DFT results

With DFT (r2SCAN), we obtain for NaAu3ZrTe4 (space group P-43m, cubic) an average volume per atom of 31.1 Å³ per atom. In experiments on C6H4S4 (P21/c), the volume is 13.96 Å³/atom (150 K, diffraction). With rVV10, we obtain for C6H4S4 (space group P21/c) an average volume per atom of 13.6 Å³ per atom. When unstrained RhSn2 (I4/mcm) is measured, the volume is 19.37 Å³/atom (diffraction). Calculations on RhSn2 (space group Cmce) (+2% biaxial strain in the (010) plane) with MACE-MPA-0 (machine-learned potential) yield an average volume per atom of 21.2 Å³ per atom. With hybrid DFT (HSE06), we obtain for Ba2Sr2SiGeS8 (space group Pm) an average volume per atom of 26.5 Å³ per atom.